Simulation summary

Formula & Symmetry & Functional & Remark & Result & experimental value \\
\hline
FePdP & P-62m & DFT (r2SCAN) & - & largest atomic moment 2.17 μB; magnetisation 0.00 T; size of the spin polarisation at Fermi level 0.00 %; lead of parallel spins over the best other order -82 meV per magnetic atom & - \\
ScMn$_{6}$Si$_{6}$ & P6/mmm & DFT (r2SCAN) & - & largest atomic moment 2.21 μB; magnetisation 0.00 T; size of the spin polarisation at Fermi level 0.00 %; lead of parallel spins over the best other order -12 meV per magnetic atom & - \\
Ni$_{4}$Nb$_{2}$O$_{9}$ & P3c1 & r²SCAN+U & the magnetic order is undecided & largest atomic moment 1.68 μB; magnetisation 0.00 T; lead of parallel spins over the best other order -7 meV per magnetic atom & - \\
3R-silver ferrite & - & r²SCAN+U & - & largest atomic moment 4.01 μB; magnetisation 0.00 T; lead of parallel spins over the best other order -12 meV per magnetic atom & - \\
Ta$_{2}$Mn$_{3}$Si & P6$_{3}$/mmc & DFT (r2SCAN) & - & largest atomic moment 2.00 μB; magnetisation 0.00 T; size of the spin polarisation at Fermi level 0.00 %; lead of parallel spins over the best other order -20 meV per magnetic atom & - \\
KMoF$_{4}$ & P2$_{1}$/c & DFT (r2SCAN) & - & largest atomic moment 1.16 μB; magnetisation 0.00 T & - \\
VPd3 & P63/mmc & DFT (r2SCAN) & - & largest atomic moment 1.70 μB; magnetisation 0.00 T; size of the spin polarisation at Fermi level 0.00 %; lead of parallel spins over the best other order -58 meV per magnetic atom & - \\
calcium copper titanate & Im-3 & r²SCAN+U & - & largest atomic moment 0.69 μB; magnetisation 0.00 T; lead of parallel spins over the best other order -3 meV per magnetic atom & ordered moment 0.796 μB (for Cu, 2 K, four-circle neutron diffraction) \\
U$_{2}$Mn$_{2}$C$_{3}$ & C2/m & DFT (r2SCAN) & - & largest atomic moment 1.80 μB; magnetisation 0.00 T; size of the spin polarisation at Fermi level 0.00 %; lead of parallel spins over the best other order -84 meV per magnetic atom & - \\
Ba$_{3}$C & P6$_{3}$/mcm & r²SCAN+D3 & - & largest atomic moment 0.06 μB; magnetisation 0.00 T; size of the spin polarisation at Fermi level 0.00 % & - \\
CoTiTa$_{2}$O$_{8}$ & Immm & r²SCAN+U & - & largest atomic moment 2.60 μB; magnetisation 0.00 T; lead of parallel spins over the best other order -5 meV per magnetic atom & - \\
Hg2CoMoO6 & P-1 & r²SCAN+U & - & largest atomic moment 2.54 μB; magnetisation 0.00 T; lead of parallel spins over the best other order -4 meV per magnetic atom & - \\
Ca$_{4}$FeO$_{5}$ & C2/m & r²SCAN+U & - & largest atomic moment 3.48 μB; magnetisation 0.00 T; lead of parallel spins over the best other order -15 meV per magnetic atom & - \\
Zr$_{3}$Ti$_{2}$Pt$_{3}$ & P6$_{3}$/mcm & DFT (r2SCAN) & - & largest atomic moment 0.34 μB; magnetisation 0.00 T; size of the spin polarisation at Fermi level 0.00 %; lead of parallel spins over the best other order -14 meV per magnetic atom & - \\
MnV$_{2}$F$_{6}$ & C2/m & r²SCAN+U & - & largest atomic moment 4.26 μB; magnetisation 0.00 T; lead of parallel spins over the best other order -11 meV per magnetic atom & - \\
HfSBr & R3m & optB86b-vdW & the magnetic order is undecided & largest atomic moment 0.18 μB; magnetisation 0.09 T; size of the spin polarisation at Fermi level 45 %; lead of parallel spins over the best other order 0.0 meV per magnetic atom & - \\
Ti$_{4}$V$_{4}$Fe$_{15}$Si$_{9}$ & F-43m & DFT (r2SCAN) & - & largest atomic moment 1.41 μB; magnetisation 0.03 T; size of the spin polarisation at Fermi level 2 % & - \\
VAg4Au4 & I4/mmm & DFT (r2SCAN) & - & largest atomic moment 2.57 μB; magnetisation 0.00 T; size of the spin polarisation at Fermi level 0.00 %; lead of parallel spins over the best other order -38 meV per magnetic atom & - \\
Hf$_{2}$Co$_{2}$SnBi & P-4m2 & DFT (r2SCAN) & - & largest atomic moment 0.52 μB; magnetisation 0.00 T; size of the spin polarisation at Fermi level 0.00 %; lead of parallel spins over the best other order -5 meV per magnetic atom & - \\
CaV3O8 & P21/m & r²SCAN+U & the magnetic order is undecided & largest atomic moment 0.42 μB; magnetisation 0.08 T; lead of parallel spins over the best other order 0.0 meV per magnetic atom & - \\
TaSi$_{2}$N$_{4}$ & P6$_{3}$/mmc & DFT (r2SCAN) & - & largest atomic moment 0.28 μB; magnetisation 0.00 T; lead of parallel spins over the best other order -46 meV per magnetic atom & - \\
TiTa$_{2}$O$_{6}$ & P4$_{2}$/mnm & r²SCAN+U & - & largest atomic moment 1.15 μB; magnetisation 0.00 T; lead of parallel spins over the best other order -12 meV per magnetic atom & - \\
Ba$_{4}$NiFeRe$_{2}$O$_{12}$ & R-3m & DFT (r2SCAN) & - & largest atomic moment 3.66 μB; magnetisation 0.00 T; size of the spin polarisation at Fermi level 100 %; lead of parallel spins over the best other order -27 meV per magnetic atom & - \\
Mn$_{4}$N$_{3}$ & I4/mmm & DFT (r2SCAN) & - & largest atomic moment 3.33 μB; magnetisation 0.13 T; size of the spin polarisation at Fermi level 47 %; lead of parallel spins over the best other order -198 meV per magnetic atom & - \\